When a slab model of the (001) surface of Hf1 O2 (about 8 Å thick, with W for the outermost Hf) is calculated with RPBE, the theoretical band gap is 0.4 eV.
We ran HSE06@PBE on ordered Si$_{0.25}$Ge$_{0.75}$O$_{2}$ (P3m1, No. 156) and found that its theoretical band gap is 4.8 eV.
When Al1 In1 Mg1 O4 (R3m, No. 160) is calculated with hybrid DFT (HSE06), the theoretical band gap is 4.3 eV.
We ran HSE06@PBE on ordered Mg$_{0.75}$Cd$_{0.25}$S (C2/m, No. 12) and found that its theoretical band gap is 2.8 eV.
We ran optB88-vdW on a Ga2 Li1 Ru1(110) slab (Fm-3m, No. 225) (10.7 Å film) and found that its theoretical band gap is 0.0 eV.
When an ordered Sc$_{0.5}$In$_{0.5}$N(110) slab (P4/mmm, No. 123) (9.1 Å film) is calculated with hybrid DFT (HSE06), the theoretical band gap is 1.0 eV.
When a Hg1 Sr1(110) slab (Pm-3m, No. 221) (8.5 Å film) is calculated with RPBE, the theoretical band gap is 0.0 eV.
When the (100) surface of orthorhombic ZnSiN2 (Pna21) (7.9 Å film) is calculated with HSE06@PBE, the theoretical band gap is 3.4 eV.
When an Al4 Ba1(100) slab (I4/mmm, No. 139) (11.3 Å film) is calculated with DFT (PBE), the theoretical band gap is 0.0 eV.
When O4 Pb1 Si1 (Pmn2$_{1}$, No. 31) is calculated with hybrid DFT (HSE06), the theoretical band gap is 1.8 eV.
We ran hybrid DFT (HSE06) on ordered Sb$_{2}$Se$_{1.5}$S$_{0.5}$Te (Pm, No. 6) and found that its theoretical band gap is 0.6 eV.
We ran BLYP on ordered NiSe$_{0.5}$S$_{0.5}$ (P-6m2, No. 187) and found that its theoretical band gap is 0.0 eV.
We ran HSE06@PBE on wurtzite ZnTe (P63mc) and found that its theoretical band gap is 2.3 eV. When ZnTe (P63mc) is measured, the band gap is 2.3 eV (nanostructure, micro-photoluminescence of single nanowires at room temperature).
When ordered In$_{0.5}$Ga$_{0.5}$P (P3m1, No. 156) is calculated with HSE06@PBE, the theoretical band gap is 1.2 eV. When In0.5Ga0.5P (alloy, F-43m) is measured, the band gap is 1.98 eV.
We ran BLYP on a beta-TaNO(010) slab (P2$_{1}$/c, No. 14) (10.1 Å film) and found that its theoretical band gap is 0.7 eV. As measured, bulk TaNO (P21/c) has a band gap of 2.4 eV (powder, diffuse reflectance).
When Ga1 Hf1 Zr1 (Ima2, No. 46) is calculated with DFT-LDA, the theoretical band gap is 0.0 eV.